Computed values

Within GGA-PBEsol, tetragonal ReRbCsO4 (I-4, no. 82) (remark: doubtful) is found to have a hole mass (harmonic mean over directions) of 6.213 m_e.
Within LMBJ, tetragonal TiZrPb2N4 (P4mm, no. 99) (same cell size and shape as Ba2ZrTiN4) is found to have a hole mass (harmonic mean over directions) of 0.361 m_e.
Within r²SCAN+D3(BJ)-ATM, tetragonal C4H12I2CuN20 (P4nc, no. 104) is found to have a hole mass (harmonic mean over directions) of 1.043 m_e and a largest spin moment on one atom of 0.679 μB.
Within r²SCAN, rhombohedral InAlLa2O6 (R-3, no. 148) (remark: doubtful) is found to have a hole mass (harmonic mean over directions) of 1.557 m_e.
Within r²SCAN+D3(BJ), tetragonal CClN (I4mm, no. 107) (pressure: 4.5 GPa) is found to have a hole mass (harmonic mean over directions) of 1.119 m_e.
Within HLE17, monoclinic CdAg2GeTe3Se (Cm, no. 8) (remark: doubtful: the gap is so narrow that the bands may be inverted) is found to have a hole mass (harmonic mean over directions) of 0.358 m_e.
monoclinic C5FeO5 (C2/c, no. 15) (pressure: 0.5 GPa) was studied in HSE06+D3 (remark: doubtful), where its hole mass (harmonic mean over directions) equals 6.219 m_e.
Within vdW-DF-cx, Ruddlesden-Popper strontium orthostannate (I4/mmm, no. 139) (pressure: 6 GPa) is found to have a hole mass (harmonic mean over directions) of 1.317 m_e.
ReO3-type tungsten trioxide was studied in LDA (remark: doubtful), where its hole mass (harmonic mean over directions) equals 1.670 m_e.
Within LDA, triclinic C10H14O4Pt (P-1, no. 2) (pressure: 1.5 GPa) (remark: doubtful) is found to have a hole mass (harmonic mean over directions) of 1.587 m_e.
MgPb4SSe4 (I4/m) (at 3 GPa) was studied in r²SCAN, where its hole mass (harmonic mean over directions) equals 0.201 m_e.
Within HSE, InSnCrCl6 (P3) (remark: doubtful) is found to have a hole mass (harmonic mean over directions) of 2.107 m_e.
Within GGA-PBEsol, monoclinic Ga2AlIn2P4As (Cm, no. 8) (uniaxially strained by +1.2% along [100]) is found to have a hole mass (harmonic mean over directions) of 0.183 m_e, an energy relative to the unstrained cell of 1.117 meV/atom and a uniaxial stress, positive in tension of 1.366 GPa.
orthorhombic Ag3PSe4 (Pmn2_1, no. 31) (+1.5% isotropic strain within the (001) plane) was studied in r²SCAN (remark: doubtful), where its hole mass (harmonic mean over directions) equals 0.973 m_e.
Within GGA-PBEsol, monoclinic In4TeS3 (P2_1, no. 4) (remark: doubtful: it relaxed to a cell whose proportions differ from the given one's by over 8%) is found to have a hole mass (harmonic mean over directions) of 0.373 m_e and an energy relative to the Pm order of 2.118 meV/atom.
triclinic C18H10Cl2O2S2 (P-1, no. 2) (uniaxially strained by +0.75% along [100]) was studied in rVV10 (remark: doubtful), where its hole mass (harmonic mean over directions) equals 4.845 m_e.
Within AM05, wolframite indium niobate (-2% isotropic strain within the (001) plane) (remark: doubtful) is found to have a hole mass (harmonic mean over directions) of 1.954 m_e.
Within r²SCAN+D3(BJ), trigonal hafnium molybdate (HfMo2O8) (P-3m1, no. 164) is found to have a hole mass (harmonic mean over directions) of 3.153 m_e.
triclinic C20H14N2 (P-1, no. 2) was studied in LDA (remark: doubtful), where its hole mass (harmonic mean over directions) equals 3.210 m_e.
Within r²SCAN+rVV10, 2H-WSe2 (P63/mmc) (+3.38% shear strain between [1-100] and [11-20]) is found to have a hole mass (harmonic mean over directions) of 0.827 m_e, a median energy of the optical transitions of 4.347 eV, an energy relative to the unstrained cell of 5.882 meV/atom and a shear stress of 2.683 GPa. Experiment gives WSe2 (2H (Bernal-stacked) bilayer, P63/mmc) a hole mass of 0.38 m_e (few layers, 2 layers, scanning SET compressibility).
face-centered cubic argon (pressure: 1.5 GPa) was studied in SCAN (remark: doubtful), where its hole mass (harmonic mean over directions) equals 2.198 m_e.
Within GFN1-xTB (tight binding), B2PAs (I-42d) is found to have a hole mass (harmonic mean over directions) of 0.218 m_e.
Within GGA-PBEsol, rhombohedral Al2Ga3In2P7 (R3m, no. 160) (uniaxially strained by -0.75% along [1-100]) is found to have a hole mass (harmonic mean over directions) of 0.287 m_e, an energy relative to the unstrained cell of 0.462 meV/atom and a uniaxial stress, positive in tension of -0.859 GPa.
Within GLLB-SC, a freestanding sheet of Sn4Se3Te (biaxial in-plane strain ε = +0.75%) is found to have a hole mass (harmonic mean over directions) of 0.239 m_e.
Within PBEsol+D3(BJ), triclinic C4H5F3O3 (P-1, no. 2) (pressure: 6 GPa) is found to have a hole mass (harmonic mean over directions) of 2.304 m_e.
Within WC, wurtzite magnesium selenide is found to have a hole mass (harmonic mean over directions) of 0.541 m_e.
β-lead(II) oxide (Pbcm, no. 57) (uniaxially strained by +1.6% along [001]) was studied in GLLB-SC (remark: doubtful), where its hole mass (harmonic mean over directions) equals 5.164 m_e.
Within r²SCAN-L, tetragonal Zn2HgMg2S5 (I-4m2, no. 119) is found to have a hole mass (harmonic mean over directions) of 0.642 m_e.
Within TM, orthorhombic MgLi2Cl4 (Cmmm, no. 65) is found to have a hole mass (harmonic mean over directions) of 1.319 m_e.
Within LDA, triclinic CdCu2GeSeS3 (P1, no. 1) is found to have a hole mass (harmonic mean over directions) of 0.226 m_e.
Within r²SCAN, cubic Ba3GeO5 (P-43m, no. 215) (remark: doubtful) is found to have a hole mass (harmonic mean over directions) of 1.078 m_e.
monoclinic Al2InScCu4S4Se4 (C2, no. 5) (-2% isotropic strain within the (100) plane) was studied in GGA-PBEsol, where its hole mass (harmonic mean over directions) equals 0.387 m_e, its energy relative to the unstrained cell equals 5.587 meV/atom and its mean in-plane stress, positive in tension equals -2.057 GPa.